* SrPtGe (P213): DFT-PBEsol V/N 23.8 Å3/atom
* Pd2Ni (110) (Immm, no. 71), 10.8 Å slab: SOGGA work function φ 5.12 eV
* TaW3S7Se (Cm, no. 8), Br_{S} (site 2 of 7), 1/14 substitution: HISS electronic DOS in a window of about ±0.4 eV centered on the Fermi energy 0.149 states/eV per atom
* TiAgCu4 (F-43m, no. 216), Au_{Cu}, 1/16 substitution: vdW-DF-cx (remark: doubtful: it includes the strain energy of another functional's geometry) substitution energy 0.15 eV
* Al7As5Sb2 (Cm, no. 8): DFT-HSE06 theoretical maximum gap around the Fermi energy 1.234 eV, theoretical energy gap between occupied and unoccupied states 1.234 eV
* La4As3N (Pm-3m, no. 221): DFT-HSE06 (remark: doubtful: the gap is so narrow that the bands may be crossed or inverted) theoretical band-gap energy 0.12 eV
* Y2Rh3GaGe4 (P-4m2), neutral Ga-on-Rh antisite (4-fold site), 30-atom cell: DFT-r2SCAN average outward displacement of the defect's nearest neighbors 0.059 Å, maximum atomic displacement in the host lattice 0.144 Å
* CaSeO4 (Cmce, no. 64), S_{O} (site 1 of 3), 1/16 substitution: DFT-r2SCAN substitution energy 2.76 eV
* Cu3PSe4 (Pmn21, no. 31), Pb_{Cu} (site 1 of 2), 1/12 substitution: DFT-HSE06 theoretical maximum gap around the Fermi energy 0.564 eV, theoretical energy gap between occupied and unoccupied states 0.000 eV [expt.: undoped Cu3PSe4 (Pmn21): band gap = 1.4 eV (powder, 295 K, diffuse reflectance)]
* ScPdAg (Cmcm), neutral Ag-on-Pd antisite, 36-atom cell: DFT-HSE06 electronic DOS in a window of about ±0.4 eV centered on the Fermi energy 0.376 states/eV per atom
* Cu2SnTe3 (Cm), Zn substituting for Cu, 1 in 10: DFT-PBEsol electronic DOS in a window of about ±0.4 eV centered on the Fermi energy 0.331 states/eV per atom
* Ca2Zn7In (P-4m2, no. 115): DFT-r2SCAN formation energy from the elements -0.26 eV/atom
* TaNbRu5Co (P4/mmm), Pt substituting for Co, 1 in 4: DFT-PBEsol electronic DOS in a window of about ±0.4 eV centered on the Fermi energy 1.059 states/eV per atom
* KNaC2 (Pnma), (010) surface, 10.9 Å film: DFT-HSE06 surface energy per unit area 0.42 J/m^2
* InTe (Fm-3m, no. 225), Pb_{In}, 1/16 substitution: MS-B86bl electronic DOS in a window of about ±0.4 eV centered on the Fermi energy 0.437 states/eV per atom
* La2IrPd (110) (Fm-3m, no. 225), 10.1 Å slab: SOGGA work function φ 2.68 eV
* Cs2Ni3Te4 (110) (Fmmm, no. 69), 11.4 Å slab: TM work function φ 3.13 eV
* SiC (Cm, no. 8), B_{C} (site 3 of 7), 14.3% B doping: DFT (LDA) electronic DOS in a window of about ±0.4 eV centered on the Fermi energy 0.133 states/eV per atom
* Hf5Se4 (110) (I4/m, no. 87), 21.9 Å slab: DFT-r2SCAN surface energy per unit area 0.66 J/m^2
* rhombohedral BaBiO3 (11-20) (R-3, no. 148), 9.3 Å slab: vdW-DF2 CBM depth below vacuum 4.72 eV
* Ba2Ag3GaSn4 (P-4m2, no. 115): DFT-HSE06 electronic DOS in a window of about ±0.4 eV centered on the Fermi energy 0.333 states/eV per atom
* Ta2W3Mo3 (Pmm2), neutral Ta vacancy (next to 4 Mo, 4 Ta and 6 W), 32-atom cell: DFT-PBEsol electronic DOS in a window of about ±0.4 eV centered on the Fermi energy 0.574 states/eV per atom
* Sc4Au3Sn (10-10) (R-3m, no. 166), 5.6 Å slab: DFT-HSE06 electronic DOS in a window of about ±0.2 eV centered on the Fermi energy 0.368 states/eV per atom
* YbCuAl2 (C2/m, no. 12), V_{Cu} (q = 0) (site 2 of 2), supercell of 36 atoms: DFT-PBEsol (remark: doubtful: the average over energy may be far from the value at the Fermi level itself, and can even change the other way) electronic DOS in a window of about ±0.4 eV centered on the Fermi energy 2.662 states/eV per atom
* In2GaAs3 (100) (Cmc21, no. 36), 8.2 Å slab: r2SCAN+D3(BJ) theoretical band-gap energy 1.52 eV
* HfRuCoAl (F-43m, no. 216), Sn_{Al}, 1/8 substitution: LDA (VWN) electronic DOS in a window of about ±0.4 eV centered on the Fermi energy 0.390 states/eV per atom
* SrMgPt2Si2 (10-10) (P-3m1, no. 164), 11.0 Å slab: DFT-r2SCAN mean NN distance 2.566 Å, extent of the slab's atomic coordinates along the surface normal 9.598 Å, shortest interatomic contact 2.266 Å
* Ti3C2O (C2/m), (010) surface, 9.1 Å film: r2SCAN+D3(BJ)-ATM work function φ 3.12 eV
* ZrCu4Al8 (Immm, no. 71), V_{Cu} (q = 0), supercell of 26 atoms: DFT-PBEsol electronic DOS in a window of about ±0.4 eV centered on the Fermi energy 0.343 states/eV per atom
* LiScI4 (C2/m), S substituting for I (next to 1 Li and 2 Sc), 1 in 24: HSE06+D3(BJ) (remark: doubtful: it includes the strain energy of another functional's geometry) substitution energy 1.78 eV
* Ni12Sn3Bi (P4/mmm, no. 123), Zn_{Ni} (site 3 of 5), 4.17% Zn doping: DFT-r2SCAN electronic DOS in a window of about ±0.4 eV centered on the Fermi energy 0.627 states/eV per atom
* V2Se3 (P21/m): DFT-PBEsol formation energy from the elements -0.78 eV/atom